Simulation summary

Ga₃Al₂As₄Sb (No. 8), neutral aluminum monovacancy (site 1 of 2), 30-atom cell by hybrid DFT (HSE06) (remark: doubtful: the moment doesn't fit the electron count, so bands are partly filled on this k-mesh) → computed widest band gap in the vicinity of the Fermi level 1.022 eV, computed highest occupied to lowest unoccupied eigenvalue gap 0.000 eV, cell spin magnetic moment 1.25 Bohr magnetons, largest on-site spin moment 0.294 Bohr magnetons
LaY₃O₆ (No. 146) by RS-DDH → computed widest band gap in the vicinity of the Fermi level 6.463 eV, computed highest occupied to lowest unoccupied eigenvalue gap 6.463 eV
Fr2LiInCl6 (Fm-3m), neutral Li vacancy, 40-atom cell by hybrid DFT (HSE06) → computed widest band gap in the vicinity of the Fermi level 4.352 eV, computed highest occupied to lowest unoccupied eigenvalue gap 0.000 eV, largest on-site spin moment 0.055 Bohr magnetons
PbSnSTe (No. 2), neutral interstitial hydrogen atom, 32-atom cell by hybrid DFT (HSE06) → computed widest band gap in the vicinity of the Fermi level 0.419 eV, computed highest occupied to lowest unoccupied eigenvalue gap 0.000 eV
γ-InSe (R3m), Re substituting for In (site 2 of 2), 1 in 14 by hybrid DFT (HSE06) → computed widest band gap in the vicinity of the Fermi level 1.114 eV, computed highest occupied to lowest unoccupied eigenvalue gap 1.114 eV; vs experiment: undoped InSe (γ, R3m): band gap = 1.25 eV (single crystal, 298 K, PL peak energy, exfoliated multilayer flake about 20 nm thick, photoluminescence)
Ga₄Al₂N₃P₃ (No. 146), arsenic-on-nitrogen substitution, 1 in 6 by hybrid DFT (HSE06) → computed widest band gap in the vicinity of the Fermi level 0.352 eV, computed highest occupied to lowest unoccupied eigenvalue gap 0.352 eV
KBiSSe (No. 160), neutral sulfur monovacancy, 28-atom cell by DD-RSH-CAM → computed widest band gap in the vicinity of the Fermi level 1.451 eV, computed highest occupied to lowest unoccupied eigenvalue gap 1.451 eV
K₃Na₂I₅ (No. 71), tellurium-on-iodine substitution (next to 4 K and 2 Na), 1 in 15 by HISS → computed widest band gap in the vicinity of the Fermi level 2.458 eV, computed highest occupied to lowest unoccupied eigenvalue gap 1.707 eV, cell spin magnetic moment 1 Bohr magnetons, largest on-site spin moment 0.656 Bohr magnetons
Al5P2Sb3 (Imm2), neutral H interstitial, 30-atom cell by hybrid DFT (HSE06) → computed widest band gap in the vicinity of the Fermi level 0.703 eV, computed highest occupied to lowest unoccupied eigenvalue gap 0.000 eV
Mg3CdZn2O6 (C222), neutral Mg interstitial, 24-atom cell by r²SCAN+D3(BJ) → computed widest band gap in the vicinity of the Fermi level 1.281 eV, computed highest occupied to lowest unoccupied eigenvalue gap 1.281 eV
WMo₂Se₄Te₂, bismuth-on-selenium substitution (site 2 of 4) in a sheet, 1 in 12 by DFT (PBEsol) → computed widest band gap in the vicinity of the Fermi level 1.035 eV, computed highest occupied to lowest unoccupied eigenvalue gap 0.100 eV
Zn3SSe2 (I-4m2) by hybrid DFT (HSE06) → computed widest band gap in the vicinity of the Fermi level 2.641 eV, computed highest occupied to lowest unoccupied eigenvalue gap 2.641 eV
Tl₆SI₄ (No. 128), indium-on-thallium substitution (site 1 of 2), 1 in 24 by hybrid DFT (HSE06) → computed widest band gap in the vicinity of the Fermi level 2.142 eV, computed highest occupied to lowest unoccupied eigenvalue gap 2.142 eV; vs experiment: undoped Tl6SI4 (P4/mnc): band gap = 2.1 eV
Li2NbO3 (C2/m), Zn substituting for Li (site 3 of 3), 1 in 12 by hybrid DFT (HSE06) → computed widest band gap in the vicinity of the Fermi level 2.322 eV, computed highest occupied to lowest unoccupied eigenvalue gap 0.888 eV, cell spin magnetic moment 1 Bohr magnetons, largest on-site spin moment 0.393 Bohr magnetons
In₄Ga₂As₅Sb (No. 1), neutral indium monovacancy (site 1 of 4), 24-atom cell by hybrid DFT (HSE06) → computed widest band gap in the vicinity of the Fermi level 0.356 eV, computed highest occupied to lowest unoccupied eigenvalue gap 0.000 eV
GaAl₃Sb₄ (No. 121), neutral aluminum monovacancy (site 2 of 2), 32-atom cell by DFT (r2SCAN) → computed widest band gap in the vicinity of the Fermi level 0.852 eV, computed highest occupied to lowest unoccupied eigenvalue gap 0.000 eV
W₂S₃Se (No. 1), chlorine-on-sulfur substitution (site 2 of 3), 1 in 18 by HSE06+D3(BJ) → computed widest band gap in the vicinity of the Fermi level 1.225 eV, computed highest occupied to lowest unoccupied eigenvalue gap 0.000 eV
monoclinic yttrium orthoniobate, silicon-on-niobium substitution, 1 in 4 by hybrid DFT (HSE06) → computed widest band gap in the vicinity of the Fermi level 4.641 eV, computed highest occupied to lowest unoccupied eigenvalue gap 0.000 eV, cell spin magnetic moment 1 Bohr magnetons, largest on-site spin moment 0.227 Bohr magnetons; vs experiment: undoped YNbO4 (C2/c): band gap = 4.4 eV (transmittance)
Se (P212121), neutral Se vacancy (site 2 of 4), 32-atom cell by HSE06+D3(BJ) → computed widest band gap in the vicinity of the Fermi level 2.182 eV, computed highest occupied to lowest unoccupied eigenvalue gap 2.182 eV; vs experiment: undoped Se (hexagonal, P3121): band gap = 1.74 eV (300 K, direct)
SiGe (No. 38), neutral germanium monovacancy (next to 1 Ge and 3 Si), under +1.5% of biaxial strain in the (10-10) plane, 32-atom cell by GW (G0W0@PBEsol) (remark: doubtful: the cell, or its vacuum, may be too small for this result) → computed widest band gap in the vicinity of the Fermi level 0.759 eV, computed highest occupied to lowest unoccupied eigenvalue gap 0.759 eV; vs experiment: Si0.5Ge0.5 (alloy, amorphous): optical gap = 1.45 eV (film, hydrogenated a-Si,Ge:H, about 50 at.% Ge, glow discharge, Tauc plot)
CdZn₂STe₂ (No. 156), selenium-on-sulfur substitution, 1 in 9 by hybrid DFT (HSE06) → computed widest band gap in the vicinity of the Fermi level 1.634 eV, computed highest occupied to lowest unoccupied eigenvalue gap 1.634 eV
molybdic oxide-II by HISS → computed widest band gap in the vicinity of the Fermi level 3.909 eV, computed highest occupied to lowest unoccupied eigenvalue gap 3.909 eV; vs experiment: MoO3 (Pnma): band gap = 2.8 eV (powder, diffuse reflectance)
KLiZnO₂ (No. 12), bismuth-on-zinc substitution, 1 in 6 by HSEsol → computed widest band gap in the vicinity of the Fermi level 1.659 eV, computed highest occupied to lowest unoccupied eigenvalue gap 1.433 eV, cell spin magnetic moment 1 Bohr magnetons, largest on-site spin moment 0.348 Bohr magnetons
SrCaPb₂Te₄ (No. 10), bismuth-on-lead substitution (site 1 of 2), 1 in 8 by DD-r²SCANH (remark: doubtful: a hybrid seldom loses a moment, so this one has probably kept a false state from its start) → computed widest band gap in the vicinity of the Fermi level 1.441 eV, computed highest occupied to lowest unoccupied eigenvalue gap 0.000 eV, cell spin magnetic moment 0.000 Bohr magnetons, largest on-site spin moment 0.000 Bohr magnetons
In₃GaAl₃P₇ (No. 8) by DFT (PBEsol) → computed widest band gap in the vicinity of the Fermi level 1.000 eV, computed highest occupied to lowest unoccupied eigenvalue gap 1.000 eV
SrPbSe₂ (No. 166), neutral interstitial copper atom, 28-atom cell by hybrid DFT (HSE06) → computed widest band gap in the vicinity of the Fermi level 2.051 eV, computed highest occupied to lowest unoccupied eigenvalue gap 0.000 eV
Zn₃PBrI₂ (No. 6), gallium-on-zinc substitution (site 3 of 3), 1 in 12 by DFT (r2SCAN) → computed widest band gap in the vicinity of the Fermi level 1.297 eV, computed highest occupied to lowest unoccupied eigenvalue gap 0.393 eV
spinel zinc gallium oxide (No. 227), carbon-on-zinc substitution, 1 in 4 by N12 → computed widest band gap in the vicinity of the Fermi level 1.927 eV, computed highest occupied to lowest unoccupied eigenvalue gap 0.562 eV
Ga₂Al₄P₃As₃ (No. 8) by DFT (PBEsol) (remark: doubtful: it relaxed to a cell whose proportions differ from the given one's by over 8%) → computed widest band gap in the vicinity of the Fermi level 1.208 eV, computed highest occupied to lowest unoccupied eigenvalue gap 1.208 eV
strontium tellurite (No. 14) by DD-r²SCANH → computed widest band gap in the vicinity of the Fermi level 6.443 eV, computed highest occupied to lowest unoccupied eigenvalue gap 6.443 eV
Li₂B₂S₅ (No. 63), antimony-on-sulfur substitution (site 1 of 3), 1 in 30 by DD-RSH-CAM (remark: doubtful) → computed widest band gap in the vicinity of the Fermi level 2.448 eV
In3Ga5P7As (Pmm2), Al substituting for Ga (site 4 of 5), 1 in 10 by hybrid DFT (HSE06) → computed widest band gap in the vicinity of the Fermi level 1.823 eV, computed highest occupied to lowest unoccupied eigenvalue gap 1.823 eV